Simulation summary

formula & symmetry & system & measured & method & remark & result \\
\hline
ZnIn2TiO6 & R3, #146 & - & - & DFT (PBEsol) & - & volume 11.5 Å³/atom \\
VFeCoGa & F-43m, #216 & biaxial ε∥ = +0.8%, (001) plane & - & SevenNet-0 (machine-learned potential) & without LO-TO splitting & highest zone-center phonon 203 cm-1 \\
IrSn2 & Fm-3m, #225 & - & - & SevenNet-0 (machine-learned potential) & - & lowest optical phonon at the zone centre (negative if imaginary) 105.2 cm⁻¹ \\
CdGeP2 chalcopyrite & - & - & volume = 22.15 Å³/atom (diffraction) & r2SCAN+SOC & - & volume 22.4 Å³/atom \\
Sc2TaNbGe2 & P-4m2 & - & - & LAK & - & volume 19.6 Å³/atom \\
Sc2GeC & R3m, #160 & - & - & MACE-MPA-0 (machine-learned potential) & - & volume 16.6 Å³/atom \\
Sc3RuPt2 & P4/mmm, #123 & - & - & DFT (r2SCAN) & - & resistivity from phonons at 300 K (in the basal plane) 7.064 μΩ cm; resistivity from phonons at 300 K (along c) 10.46 μΩ cm; electron-phonon coupling constant λ 0.157; electrons' mean free path at 300 K 20.93 nm \\
Ti3MoRu2 & Cmmm & - & - & DFT (r2SCAN) & - & electron-phonon coupling constant λ 0.617; electrons' mean free path at 300 K 6.460 nm \\